{"formula": "MgN2H6Cl2", "sg": "C2/m, no. 12", "xc": "r2SCAN+rVV10", "splitting of the top two valence bands [eV]": 0.46}
{"formula": "AuBa5P", "sg": "P21/m, no. 11", "xc": "r2SCAN+rVV10", "(ρλ)_max (worst transport axis) [×10⁻¹⁶ Ω m²]": 236, "spin polarization of the current [%]": 93}
{"formula": "Nb3Ge", "sg": "P42/n, no. 86", "xc": "DFT (r2SCAN)", "E_form [eV per atom]": -0.38}
{"formula": "CdGe3Br8", "sg": "R-3m", "xc": "r2SCAN+rVV10", "me* in the ab plane [m₀]": 0.32, "conduction-band effective mass along c [m₀]": 2.6}
{"formula": "Co2PS3", "sg": "P21, no. 4", "xc": "hybrid DFT (HSE06)", "calculated direct band gap [eV]": 0.28}
{"formula": "Ba2TeS", "sg": "P63/mmc", "xc": "r2SCAN+rVV10", "calculated direct band gap with SOC [eV]": 2.12}
{"formula": "MoAgKCl6", "sg": "P-31c, no. 163", "xc": "r2SCAN+U+rVV10", "nearest-neighbour bond length d(Mo–Cl) [Å]": 2.41, "nearest-neighbour bond length d(Ag–Cl) [Å]": 2.72, "nearest-neighbour bond length d(K–Cl) [Å]": 3.05}
{"formula": "VMn2Pd6", "sg": "Fmmm", "xc": "DFT (r2SCAN)", "(ρλ)_max (worst transport axis) [×10⁻¹⁶ Ω m²]": 36.7}
{"formula": "SnRh2BaP", "sg": "I4mm, no. 107", "xc": "DFT (r2SCAN)", "number of 5p electrons per tin atom in filled states": 3.0, "barycentre of the filled part of the Sn 5p band referenced to the Fermi energy [eV]": -2.85, "number of 3p electrons per phosphorus atom in filled states": 3.7, "barycentre of the filled part of the P 3p band referenced to the Fermi energy [eV]": -4.54}
{"formula": "C11H9ClN2", "sg": "P-1", "xc": "r2SCAN+rVV10", "elastic tensor component C44 [GPa]": 8.3, "elastic tensor component C55 [GPa]": 6.1, "elastic tensor component C66 [GPa]": 3.1, "elastic tensor component C14 [GPa]": -1.2, "elastic tensor component C15 [GPa]": 0.1, "elastic tensor component C16 [GPa]": 1.0}
{"formula": "cubic perovskite AlNdO3", "measured": "AlNdO3 (R-3c): volume 10.69 Å³/atom (diffraction)", "xc": "DFT (r2SCAN)", "volume per atom [Å3/atom]": 10.5}
{"formula": "ordered Sr0.8Ca0.2Au", "sg": "P4/mmm, no. 123", "xc": "DFT (r2SCAN)", "optical reflectivity R at 450 nm [%]": 26, "optical reflectivity R at 550 nm [%]": 40, "optical reflectivity R at 633 nm [%]": 57, "optical reflectivity R at 650 nm [%]": 59}